Simulation summary

* AgGa3Al [P63mc], (10-10) surface, 5.1 Å film: r2SCAN (remark: doubtful) near-Fermi-level density of states (DOS, window half-width ≈ 0.2 eV) 0.344 states/eV per atom
* InAu3Sc2 [P-3m1], neutral scandium antisite on the indium site, 36-atom cell, from the pure elements: vdW-DF3-opt2 (remark: doubtful: it includes the strain energy of another functional's geometry) E_form -0.7 eV
* W3Ta [Immm]: SOGGA near-Fermi-level density of states (DOS, window half-width ≈ 0.2 eV) 0.371 states/eV per atom, mean Fermi velocity ⟨v_F⟩ 7.678 10⁵ m/s
* Ga8Se3S5 [P1], selenium-site chlorine (site 1 of 3), 1 in 6: r2SCAN+rVV10 (remark: doubtful: the moment doesn't fit the electron count, so bands are partly filled on this k-mesh) net spin magnetic moment per cell 0.778 μB, largest local spin magnetic moment μ_spin 0.077 μB
* NbAsSe5 [P21/m], 2D sheet, 2 layers: LDA (remark: doubtful) WF 4.9 eV
* MgCs2Br4 [I4/mmm]: LDA Θ_D (elastic) 143.2 K
* Sr2CN2F2 [P-3m1], (11-20) surface, 4.0 Å film: r2SCAN γ_surf 0.5 J/m²
* Sn6Cu3Au2Co [P3m1], copper-site zinc (next to 1 Co, 1 Cu and 6 Sn), 1 in 9: r2SCAN+rVV10 (remark: doubtful: it includes the strain energy of another functional's geometry) substitution energy E_sub 0.0 eV
* Hf3Ti2S4Se6, Nb substituting for Ti (next to 1 S and 5 Se) in a sheet, 1 in 4: PBEsol WF 5.3 eV
* SnPd6Ba2P [R-3m], neutral vacant palladium site, 30-atom cell: r2SCAN (remark: doubtful: the average over energy may be far from the value at the Fermi level itself, and can even change the other way) near-Fermi-level density of states (DOS, window half-width ≈ 0.4 eV) 0.378 states/eV per atom
* Ni5Pt6Co [P4/mmm], neutral platinum antisite on the nickel site (site 2 of 3), 48-atom cell: PBEsol near-Fermi-level density of states (DOS, window half-width ≈ 0.4 eV) 1.411 states/eV per atom, spin polarisation of the electronic states near the Fermi level -38.81 %, net spin magnetic moment per cell 29.49 μB, largest local spin magnetic moment μ_spin 1.962 μB
* Y4CNS2 [P2/m]: r2SCAN atomic volume 18 A^3/atom
* SiSe [Cmc21], 2D sheet, 2 layers: vdW-DF-cx CBM effective mass 0.44 m_0
* La2Pd6BSn [C2/m]: HISS near-Fermi-level density of states (DOS, window half-width ≈ 0.4 eV) 0.400 states/eV per atom
* Cr2HfZrN4 [R3m]: PBEsol+DMFT largest paramagnetic-state d-shell local moment at long times 2.460 μB, maximum instantaneous local moment of a d shell 2.791 μB
* Sn4AgAuNi2 [C2/m]: r2SCAN near-Fermi-level density of states (DOS, window half-width ≈ 0.4 eV) 0.422 states/eV per atom, shear modulus (VRH average) 40.07 GPa, aggregate Young's modulus Y (VRH) 106.1 GPa, Poisson's ratio ν_H in the Hill approximation 0.324, polycrystalline P-wave velocity 4.029 km s⁻¹, shear sound speed (polycrystalline) 2.056 km s⁻¹
* Ge2Bi2Se5 [P-3m1]: r2SCAN+rVV10 CBM effective mass 0.17 m_0
* ZnIr3Y2 [R-3m], iridium-site manganese, 1 in 12: HSE06 near-Fermi-level density of states (DOS, window half-width ≈ 0.4 eV) 0.494 states/eV per atom, spin polarisation of the electronic states near the Fermi level -6.57 %, net spin magnetic moment per cell 4.758 μB, largest local spin magnetic moment μ_spin 4.155 μB
* Ir2LaGe2 [P4/nmm]: r2SCAN atomic volume 19 A^3/atom
* AgLiSO4 (100) [I-4], 5.1 Å film: MS0 calculated minimum direct band gap 3.320 eV
* Ni3Si4 [R-3m], Al substituting for Si (6-fold site), 1 in 16: PBEsol substitution energy E_sub -0.1 eV
* BaPdP [I41md]: MACE-MPA-0 (machine-learned potential) (remark: without LO-TO splitting) highest-frequency Γ mode without LO–TO splitting 223 cm^-1
* Y8SbB18 [R3m], middle pair: r2SCAN minimum distance between the two antimony atoms 4.407 Å
* Zn5Hg2Te7 [I-4m2], neutral vacant zinc site (site 1 of 3), 28-atom cell, from the pure elements: HSE06 (remark: doubtful: it includes the strain energy of another functional's geometry) E_form 3.1 eV
* L12 Al3Ti (111) [Pm-3m], 9.1 Å film: HSE06 near-Fermi-level density of states (DOS, window half-width ≈ 0.2 eV) 0.267 states/eV per atom
* CoB2O4 [C2/c], cobalt-site antimony, 25% Sb: r2SCAN (remark: not the ground state) net spin magnetic moment per cell 8 μB, largest local spin magnetic moment μ_spin 2.504 μB
* BiCu2AgF8 [I422], neutral vacant fluorine site, 24-atom cell, from the pure elements: PBEsol E_form 3.0 eV
* Ga6In2N7Sb [Pm], nitrogen-site oxygen (site 5 of 7), 1 in 14: PBEsol near-Fermi-level density of states (DOS, window half-width ≈ 0.4 eV) 0.099 states/eV per atom
* K2O [P-3m1]: r2SCAN (remark: doubtful: it relaxed to a cell whose proportions differ from the given one's by over 8%) atomic volume 27 A^3/atom [measured: K2O (Fm-3m): volume 22.22 Å³/atom (diffraction)]
* ZnCuTi6 [P4/mmm]: PBEsol near-Fermi-level density of states (DOS, window half-width ≈ 0.4 eV) 1.344 states/eV per atom
* AlPSiS [P3m1], 2D sheet, 1 layer: LDA formation energy per atom -0.5 eV per atom
* LaCu2F8 [I422], neutral Xe interstitial, 33-atom cell, from the pure elements: r2SCAN (remark: doubtful: the cell isn't fully relaxed) E_form 1.0 eV